DFT results

When trigonal MgHgS₂ (space group P3m1) is calculated with r2SCAN, the density is 4.927 g/cm³, the mean distance to the nearest neighbour is 2.493 Å, the lattice constant a is 4.111 Å, the lattice constant c is 13.31 Å and the mean distance from the Mg site to its 4 nearest neighbours is 2.472 Å. We ran r2SCAN on HfTiNi6 (space group Cmmm) and found that its density is 9.944 g/cm³, its mean distance to the nearest neighbour is 2.522 Å, its lattice constant a is 5.128 Å, its lattice constant b is 7.326 Å, its lattice constant c is 5.143 Å and its mean distance from the Hf site to its 12 nearest neighbours is 2.590 Å. When tetragonal Mo₂IrRh (space group P4/mmm) is calculated with PBEsol, the formation energy is -0.3 eV per atom. We ran r2SCAN+D3(BJ)-ATM on tetragonal Zn₂GeSiP₄ (space group I4̄) and found that its mean electronic relative permittivity is 9.990 and its long-wavelength refractive index (mean over directions) is 3.161. When monoclinic PtTeF₂ (space group P2₁/m) is calculated with rev-vdW-DF2, the volume is 18 Å³ per atom. We ran DD-r2SCANH on cubic Cs2NaAlF6 (space group Fm-3m) (+1% biaxial strain in the (001) plane) and found that its theoretical band gap is 12.4 eV. We ran PBEsol on trigonal AgAlSe₂ (space group P3m1) (uniaxial strain ε = -1.5% along [11̄00]) (remark: without LO-TO splitting) and found that its highest zone-center phonon frequency is 365 cm⁻¹. When rhombohedral BaSrTe₂ (space group R3̄m) (uniaxial strain ε = +1.5% along [112̄0]) is calculated with MACE-MPA-0 (machine-learned potential), the lowest optical phonon at the zone centre (negative if imaginary) is 75.09 cm⁻¹. We ran BEEF-vdW on tetragonal Nb₂Co (space group I4/mcm) and found that its density of states within about 0.2 eV of the Fermi level is 0.934 states/eV per atom. We ran PBEsol on MgIn2Se4 (space group I-42m) (remark: doubtful) and found that its static dielectric constant is 10. We ran HSE06 on monoclinic MgMn₃OTe₃ (space group C2) (remark: doubtful: the gap is so narrow that the bands may be crossed or inverted) and found that its theoretical band gap is 0.1 eV. When orthorhombic As₂Al₂N₃P (space group Pmm2) is calculated with r2SCAN (remark: doubtful), the formation energy is -0.1 eV per atom. We ran PET-MAD-S 1.6 (machine-learned potential) on cubic La₇In (space group Fm3̄m) (+4.5% uniaxial deformation along [110], cell otherwise fixed) (remark: without LO-TO splitting) and found that its highest zone-center phonon frequency is 82 cm⁻¹. We ran r2SCAN on orthorhombic BaLi₂AlS₄ (space group I222) (remark: doubtful) and found that its resistivity at 300 K is 415 μΩ cm. We ran HSE06 on monoclinic Cs₂KRbPt₂C₄ (space group Cm) ((010) in-plane biaxial strain of -3%, no out-of-plane cell relaxation) and found that its theoretical smallest direct gap is 1.681 eV, its energy relative to the unstrained cell is 29.09 meV/atom and its mean in-plane stress, positive in tension is -6.040 GPa. We ran MACE-MPA-0 (machine-learned potential) on orthorhombic Hf₃CN₂ (space group Immm) (remark: without LO-TO splitting) and found that its highest zone-center phonon frequency is 558 cm⁻¹. When tetragonal KNaTiWN₄ (space group I4̄) is calculated with PBEsol, the mean electronic relative permittivity is 6.476, the long-wavelength refractive index (mean over directions) is 2.545 and the birefringence (extraordinary less ordinary index) is 0.096. When rhombohedral In₂Al₅Sb₄As₃ (space group R3m) is calculated with DD-PBE0, the theoretical band gap is 0.8 eV. When InGa5AlP7 (space group R3m) is calculated with r2SCAN, the lowest optical phonon at the zone centre (negative if imaginary) is 42.52 cm⁻¹, the mean lattice thermal conductivity at 300 K is 39.43 W/(m K), the lattice thermal conductivity across the c axis at 300 K is 47.04 W/(m K), the lattice thermal conductivity along the c axis at 300 K is 24.22 W/(m K) and the mean lattice thermal conductivity at 300 K with a single isotope of each element is 41.05 W/(m K). We ran PBEsol+DMFT on hexagonal TiBiS₂ (space group P6̄m2) (sheared by +3.6% between the [112̄0] and [0001] axes) and found that its largest lasting moment of a d shell in the paramagnet is 0.376 μB, its largest instantaneous moment of a d shell is 1.556 μB and its mass enhancement of the quasiparticles is 1.312. We ran PBEsol on cubic Zn₃GaN₄ (space group P4̄3m) and found that its density of states within about 0.4 eV of the Fermi level is 0.599 states/eV per atom, its shear modulus (Hill average) is 42.94 GPa, its Young's modulus (Hill average) is 118.0 GPa, its highest zone-centre vibration of the computed cell is 604.4 cm⁻¹, its energy of mixing from ZnN and GaN in the F-43m structure is 9.922 meV/atom and its Poisson's ratio (Hill average) is 0.374. When tetragonal Nb₂PtPd (space group I4/mmm) is calculated with PBEsol, the lowest optical phonon at the zone centre (negative if imaginary) is 107.3 cm⁻¹, the resistivity from phonons at 300 K (in the basal plane) is 11.26 μΩ cm, the resistivity from phonons at 300 K (along c) is 10.49 μΩ cm, the electron-phonon coupling constant λ is 0.400 and the electrons' mean free path at 300 K is 7.799 nm. When monoclinic MgCu₂InGaS₅ (space group Cm) is calculated with PBEsol (remark: doubtful: the gap is so narrow that the bands may be inverted), the hole mass (harmonic mean over directions) is 0.301 m_e. We ran HSE06 on Mn2FeSn (space group F-43m) and found that its density of states within about 0.2 eV of the Fermi level is 0.468 states/eV per atom, its spin polarisation near the Fermi level is -65.52 % and its largest spin moment on one atom is 4.289 μB. When monoclinic Bi₂Se₂IBr (space group Pm) is calculated with HSE06+D3 (remark: without LO-TO splitting), the highest zone-center phonon frequency is 184 cm⁻¹. We ran HSE06 on trigonal K₂Mg₂Si₂O₇ (space group P3̄1m) (at a pressure of 1.5 GPa) and found that its lowest optical phonon at the zone centre (negative if imaginary) is 133.7 cm⁻¹. We ran HSE06 on tetragonal In₃Ga₂Al₂P₇ (space group I4̄m2) and found that its formation energy is -0.5 eV per atom. When tetragonal Cs₂NaTaTe₄ (space group I4̄2m) is calculated with TM, the volume is 40 Å³ per atom. We ran r2SCAN on SrPbTe2 (space group R-3m) and found that its density is 6.242 g/cm³, its mean distance to the nearest neighbour is 3.308 Å, its lattice constant a is 4.689 Å, its lattice constant c is 23.05 Å and its mean distance from the Pb site to its 6 nearest neighbours is 3.297 Å. When Ti2W2N3 (space group I4/mmm) is calculated with r2SCAN, the density of states within about 0.2 eV of the Fermi level is 0.333 states/eV per atom. In the lab, unstrained ZnGeP2 (I-42d) shows a highest zone-centre phonon of 399 cm⁻¹ (optical phonon spectroscopy). When chalcopyrite ZnGeP₂ (-0.5% isotropic strain within the (001) plane) is calculated with r2SCAN (remark: without LO-TO splitting), the highest zone-center phonon frequency is 396 cm⁻¹. We ran r2SCAN+rVV10+SOC on RuCo2Al3 (space group P4/mmm) and found that its density of states within about 0.2 eV of the Fermi level is 0.328 states/eV per atom.